1. MnVSe3 [#11], under biaxial strain of +0.75% in the (001) plane: r²SCAN (remark: doubtful: the gap is so narrow that the bands may be crossed or inverted) theoretical minimum vertical band gap 0.134 eV
2. PbTiAs2O8 [#12], under biaxial strain of +3% in the (010) plane: SevenNet-l3i5 (machine-learned potential) V/N 15.5 Å3/atom
3. Ga7Bi3As2Sb2 [R3m]: PBEsol V/N 28.2 Å3/atom
4. Mg2Ni8ZnAu [#115]: PET-OMat-S (machine-learned potential) lowest q = 0 optical phonon frequency ν_opt (minus sign if imaginary) 76.81 cm-1
5. lanthanum yttrium oxide (LaYO3) [#187], under biaxial strain of -0.8% in the (0001) plane: PBEsol V/N 20.0 Å3/atom
6. Lu2SSe2 [Immm], +1% uniaxial strain along [001]: PBEsol V/N 25.2 Å3/atom
7. RuCoNi2Si8 [#166], at a pressure of 3 GPa: HISS theoretical VBM–CBM gap 0.00 eV
8. Sr2Co3O5 [#71]: PBEsol V/N 11.9 Å3/atom
9. Sc3Y2Ga2N7 [#160], at a pressure of 6 GPa: PBEsol (remark: doubtful: the gap is so narrow that the bands may be inverted) orientationally averaged effective hole mass (harmonic average) 0.566 m0
10. Pb5ZnSe5Te [#143]: r²SCAN conduction-band effective mass 0.65 m0
11. LaRhIn4Si2 [#123]: PET-MAD-S 1.6 (machine-learned potential) lowest q = 0 optical phonon frequency ν_opt (minus sign if imaginary) 47.76 cm-1
12. Mo10Si6C [#162]: PBEsol ΔEf -0.41 eV atom⁻¹
13. BeZnTe2 [#115], under biaxial strain of +0.75% in the (001) plane: PET-OMat-S+D3(BJ) (machine-learned potential) V/N 25.1 Å3/atom
14. CuSnGeO5 [#15], in the CdSnGeO5 lattice: LDA largest local magnetic moment (spin contribution) 0.560 μB
15. NbZr2C2 [#71]: HSE06 Debye characteristic temperature from elastic data 537.5 K
16. cobalt(II) chloride (CoCl2) [#225]: rev-vdW-DF2 (remark: not the ground state) V/N 18.4 Å3/atom; vs observed: CoCl2 (R-3m): volume = 21.09 Å³/atom (diffraction)
17. Sr2AlTaO6 [P4/mmm], P4/mmm order with 33% unlike pairs: WC (remark: doubtful: it includes the strain energy of another functional's geometry) E − E(Fm-3m ordering) 54.24 meV per atom
18. delafossite LaCuO2 [#166], under biaxial strain of +3% in the (11-20) plane: vdW-DF conduction-band effective mass 0.76 m0
19. TiZn2Al5 [#12], under biaxial strain of -2% in the (010) plane: MACE-MPA-0 (machine-learned potential) (remark: doubtful) V/N 15.0 Å3/atom
20. KYIn2Cl6 [#146], R3-ordered, unlike-pair fraction 70%: HSE06 (remark: doubtful: it relaxed to a cell whose proportions differ from the given one's by over 8%) theoretical VBM–CBM gap 4.59 eV
21. Fe3Se4 [C2/m], -3% uniaxial strain along [100], other dimensions held: PBEsol electronic DOS in a window of about ±0.2 eV centered on the Fermi energy 0.850 states/eV per atom, degree of spin polarisation around EF -5.47 %, largest local magnetic moment (spin contribution) 0.731 μB, tension-positive uniaxial stress -4.769 GPa; vs observed: unstrained Fe3Se4 (monoclinic Cr3S4 type, C2/m): ordered moment = 2.27 μB (powder, for Fe, 4.2 K, neutron diffraction)
22. Rb2CuAgHfTe4 [#21], at a pressure of 2 GPa: HSE06 V/N 31.6 Å3/atom
23. Rb2TeO2F4 [#87]: SevenNet-l3i5 (machine-learned potential) bulk elastic modulus 10 GPa
24. Rn [#194]: PET-MAD-S 1.6+D3(BJ) (machine-learned potential) elastic modulus C44 1.33 GPa, Poisson's ratio (Voigt–Reuss–Hill average) 0.377
25. Nb4CrB6 [#65]: r²SCAN electronic DOS in a window of about ±0.4 eV centered on the Fermi energy 0.271 states/eV per atom, degree of spin polarisation around EF 26.43 %, largest local magnetic moment (spin contribution) 2.431 μB
26. cubic perovskite lanthanum cobalt oxide: HLE17 (remark: doubtful) largest local magnetic moment (spin contribution) 1.595 μB
27. Cu8Co [#139]: EAM (force field) (remark: without LO-TO splitting) highest-frequency Γ mode without LO–TO splitting 227 cm-1
28. Sr2PtZn [R3m]: PBEsol (remark: without LO-TO splitting) highest-frequency Γ mode without LO–TO splitting 194 cm-1
29. C18H12P4 [#2], at a pressure of 1 GPa: rVV10 V/N 11.6 Å3/atom
30. BaW2O6 [#162]: PBEsol V/N 15.3 Å3/atom
31. Mn2FeIr2CoAl2 [#115]: PBEsol+SOC magnetization M 0.88 μB per atom
32. Ti6IrBi [#200], at a pressure of 3 GPa: r²SCAN unit-cell parameter a 5.100 angstrom, volumetric mass density 8.616 g/cc, mean distance to the closest neighbouring atom 2.505 angstrom, minimum first-shell coordination distance d_min of Ir 2.816 angstrom, longest Ir–neighbour distance in the first coordination sphere 2.816 angstrom, ΔV/V -1.988 %